Compound; Symmetry; System; Method; Remark; Result; lab value
(C3AsN3F8)3(C3AsN3IF7); P1; -; rev-vdW-DF2; -; "ρ_calc 2.60 g/cm³; energy above the convex hull of competing phases 151 meV/atom"; -
HgTi; P4/nmm; -; DFT (r2SCAN); -; "ρ_calc 10.95 g/cm³; energy above the convex hull of competing phases 34 meV/atom; E_coh 2.66 eV atom⁻¹; electronic density of states at the Fermi level N(EF) 0.43 per eV per atom"; -
Cu2PaRbS4; C2/m; -; DFT (r2SCAN); -; "ρ_calc 4.89 g/cm³; energy above the convex hull of competing phases -84 meV/atom; E_coh 4.66 eV atom⁻¹"; -
Be3HgTe4; I-42m; hydrogen interstitial; the study of a defect (r²SCAN+rVV10, against HSE06's band edges); -; defect formation energy at mid-gap under the most favorable growth conditions 1.72 eV; -
Mn2Ni3Si; P6_3/mmc; (10-12) face; DFT (r2SCAN); -; vacuum work function 4.22 eV; -
F6KSb; P4_2/mcm; (101) face; DFT (r2SCAN); -; γ_surf 0.18 J m⁻²; -
Ga3InSe5; I2_12_12_1; -; r²SCAN+rVV10; -; "shear modulus of elasticity 22 GPa; Young's modulus of elasticity 54 GPa"; -
Zn2SnSiP4; I-4; -; DD-RSH-CAM with spin-orbit coupling; -; offset of the lowest direct gap above the band gap calculated with DD-RSH-CAM 0.16 eV; -
GaNi5Rh2; P4/mmm; element: Rh; DFT (r2SCAN); -; "surface energy γ of the lowest-energy face in its most stable termination 1.64 J m⁻²; electron work function for the energetically most favorable surface orientation and termination 4.90 eV; top-view Rh coverage of the most stable facet 49 %"; -
GeIn4Te4; P-3m1; -; r²SCAN+rVV10; -; net magnetic moment μ 0.00 μ_B/atom; -
MnOs2Si; Fm-3m; -; DFT (r2SCAN); -; K0 299 GPa; -
tetragonal O3SnTi; P4mm; -; hybrid DFT (HSE06); -; theoretical energy band gap 2.03 eV; O3SnTi (R-3): band gap 1.82 eV (powder, diffuse reflectance)
HfTe4; Cccm; -; r²SCAN+rVV10; -; net magnetic moment μ 0.00 μ_B/atom; -
Al12C5S8; I-4; phosphorus-for-sulfur substitution; r²SCAN+rVV10, against HSE06's band edges; -; "dopant acceptor level above the VBM 0.89 eV; ionization energy of the deepest defect level, measured from the nearer band edge 0.89 eV"; -
Al3InSb4; P3m1; -; DFT (r2SCAN); -; E_f -0.24 eV atom⁻¹; -
Bi4W2TeO15; P1; neutral O vacancy, O-rich; r²SCAN+U; -; formation energy E_f 1.88 eV; -
GdLa3O24W6; P1; -; hybrid DFT (HSE06); -; theoretical energy band gap 5.32 eV; -
Ba8Ca8Mg7P16Si; Pm; -; LAK; the magnetic order is undecided; net magnetic moment μ 0.02 μ_B/atom; -
BNZr4; P-4m2; -; DFT (r2SCAN); -; "ρ_calc 6.11 g/cm³; energy above the convex hull of competing phases 93 meV/atom; E_coh 6.49 eV atom⁻¹; electronic density of states at the Fermi level N(EF) 0.41 per eV per atom"; -
B3BeLaRe; Pbam; (110) face; DFT (r2SCAN); -; γ_surf 2.01 J m⁻²; -
RhPd2As6; P21/c; (100) surface; DFT (r2SCAN); on (100), S next to Pd, H to As; "H2S dissociation barrier relative to the adsorbed molecule at the r2SCAN level 0.31 eV; H2S dissociation TS energy (r2SCAN) -0.06 eV"; -
AlRu2Si; Fm-3m; (110) face; DFT (r2SCAN); -; vacuum work function 4.76 eV; -
LiMgOF; P4/mmm; (100) surface; DFT (r2SCAN); -; γ_surf 0.31 J m⁻²; -
CdF12Mg3V2; Cmm2; -; r²SCAN+U; the magnetic order is undecided; "largest local moment 2.29 μ_B; spontaneous magnetization 0.32 T; magnetic energy difference ΔE = E_other − EFM (lowest-energy other order) 0.0 meV per magnetic atom"; -
Bi6Hf9Te16; P-1; element: Bi; r²SCAN+rVV10, harmonic; -; "lowest Γ-point optical phonon frequency (r2SCAN, negative if imaginary) 6 cm-1; highest optical phonon frequency at the Gamma point calculated with r2SCAN without LO/TO splitting 196 cm-1; lowest r2SCAN phonon frequency at zone-boundary points q = G/2 (negative if imaginary) 3 cm-1; largest imaginary phonon frequency (r2SCAN, given as negative, 0 if none) 0 cm-1; r²SCAN maximum phonon frequency ω_max 197 cm-1; first moment of the normalized r2SCAN phonon density of states 104 cm-1"; -
CsN8Sb8Zr12; R-3m; -; DFT (r2SCAN); -; net magnetic moment μ 0.00 μ_B/atom; -
AlCd2CuTe4; I-42m; -; r²SCAN+rVV10; -; theoretical direct band gap 1.33 eV; -
Cs2CaGeCl6; Fm-3m; -; DFT (r2SCAN); -; "ρ_calc 3.19 g/cm³; energy above the convex hull of competing phases 36 meV/atom; E_coh 3.56 eV atom⁻¹"; -
LuCoP; Pnma; -; DFT (r2SCAN); -; "ρ_calc 9.85 g/cm³; energy above the convex hull of competing phases 139 meV/atom; E_coh 5.20 eV atom⁻¹; electronic density of states at the Fermi level N(EF) 0.18 per eV per atom"; -
wurtzite AlP; P6_3mc; -; DFT (r2SCAN); -; "ρ_calc 2.34 g/cm³; energy above the convex hull of competing phases 5 meV/atom; E_coh 4.24 eV atom⁻¹"; "AlP (F-43m): density 2.42 g/cm³; AlP (zincblende, F-43m): cohesive energy 198 kcal/mol, or 4.29 eV per atom"
N2Re5Ru; Pmm2; -; the RPA on formation and cohesion (on r²SCAN's orbitals); -; "ΔEf^RPA -0.01 eV atom⁻¹; RPA cohesive energy 6.94 eV atom⁻¹"; -
CaMn3O6; P2_1/c; -; r²SCAN+U; -; "shear modulus of elasticity 71 GPa; Young's modulus of elasticity 181 GPa"; -